Q: What does MACE-MPA-0 (machine-learned potential) give for CsCl-type MnRh (+1% biaxial strain parallel to (001))?
A: The energy relative to the unstrained cell is 2.014 meV/atom and the mean in-plane stress, positive in tension is 2.302 GPa.

Q: What does DFT-PBE give for HfSiO4 (Cmmm) (at 6 GPa)?
A: The volume is 10 Å³/atom.
Experimentally, HfSiO4 (I41/amd) at ambient pressure has a volume of 10.73 Å³/atom (diffraction).

Task: estimate the DFT-r2SCAN result for Mn3O9PbSn (Cc).
Answer: largest spin moment on one atom 3.630 μB

Q: What does PBE+U give for AgF11FeTi2 (C2/m)?
A: The lattice constant a is 9.179 Å, the lattice constant b is 6.742 Å, the lattice constant c is 7.509 Å and the β of the conventional cell is 115.9 °.

Task: estimate the DFT-r2SCAN result for V5Ag7O12 (C2).
Answer: largest spin moment on one atom 1.870 μB

Q: What does DFT-PBEsol give for YNi2B2C (I4/mmm) (at 15 GPa)?
A: The volume is 10 Å³/atom.

Q: What does DFT-PBE give for Hf3N8Pb3 (Imm2)?
A: The volume is 15 Å³/atom.

Q: What does DFT-r2SCAN give for BiLaO6Pb2 (P4/mmm)?
A: The density of states within about 0.2 eV of the Fermi level is 0.238 states/eV per atom.

Q: What does DFT-PBE give for AgGe2Y2 (P4/mbm) (+2% biaxial strain parallel to (100))?
A: The volume is 22 Å³/atom.

Task: estimate the optB88-vdW result for Mn3O4 (Fdd2) (uniaxially strained by -1.6% along [001]).
Answer: largest spin moment on one atom 4.161 μB
In the lab, unstrained Mn3O4 (hausmannite, I41/amd) shows an ordered moment of 4.34 μB (for Mn, 4.7 K, tetrahedral A site).

Q: What does DFT-PBEsol give for Ba2FeO6Ta (P4/mmm) (uniaxially strained by -3% along [110]) (remark: not the ground state)?
A: The density of states within about 0.2 eV of the Fermi level is 0.229 states/eV per atom, the spin polarisation near the Fermi level is -51.49 %, the largest spin moment on one atom is 3.208 μB, the energy relative to the unstrained cell is 9.500 meV/atom and the uniaxial stress, positive in tension is -7.765 GPa.

Task: estimate the PBE+D3 result for AlAsClCu (R3m).
Answer: volume 18 Å³/atom

Q: What does DFT-PBE give for BaCdPF (P4/nmm)?
A: The volume is 23 Å³/atom.

Q: What does vdW-DF-cx give for HfO6TiZr (P3m1)?
A: The mean electron effective mass is 1.84 m_e.

Q: What does r2SCAN+rVV10 give for Al2BiLuO6 (P4/mmm)?
A: The theoretical smallest direct gap is 3.443 eV.

Q: What does DFT-PBE give for CsCl-type HgMn (-3% biaxial strain parallel to (111))?
A: The volume is 17 Å³/atom.
When unstrained HgMn (Pm-3m) is measured, the volume is 18.21 Å³/atom (diffraction).

Q: What does PET-MAD-S 1.6 (machine-learned potential) give for CoNiGeSi (Pmc21) (-2% uniaxial strain along [001])?
A: The volume is 12 Å³/atom.

Task: estimate the DFT-PBEsol result for Ga3As2P (P3m1).
Answer: bulk modulus 74 GPa

Task: estimate the rev-vdW-DF2 result for B3GaN3P (Pmm2) (under 4 GPa).
Answer: volume 11 Å³/atom

Q: What does PET-OMAD-S (machine-learned potential) give for CoNi2PtSi4 (Pm) (uniaxially strained by +1.6% along [010])?
A: The energy relative to the unstrained cell is 0.740 meV/atom and the uniaxial stress, positive in tension is 1.241 GPa.

Task: estimate the DFT-PBE result for TiTaMo2 (P4/mmm).
Answer: elastic constant C13 158.1 GPa, elastic constant C33 268.3 GPa, elastic constant C44 23.38 GPa, Drude plasma energy (mean over directions) 7.521 eV, Drude plasma energy (in the basal plane) 7.510 eV and Drude plasma energy (along c) 7.542 eV

Task: estimate the DFT-PBE result for CNTi2 (P-3m1) (uniaxially strained by +2.25% along [0001]).
Answer: lattice constant a 2.979 Å, lattice constant c 5.256 Å, density 5.005 g/cm³, mean distance to the nearest neighbour 2.158 Å, shortest distance from N to its first shell of neighbours 2.177 Å and longest distance from N to its first shell of neighbours 2.177 Å

Task: estimate the SevenNet-0 (machine-learned potential) result for AlGaInS6Sc (R3).
Answer: bulk modulus 78 GPa

Task: estimate the revPBE result for LaPd2P2 (I4/mmm).
Answer: density of states within about 0.2 eV of the Fermi level 0.312 states/eV per atom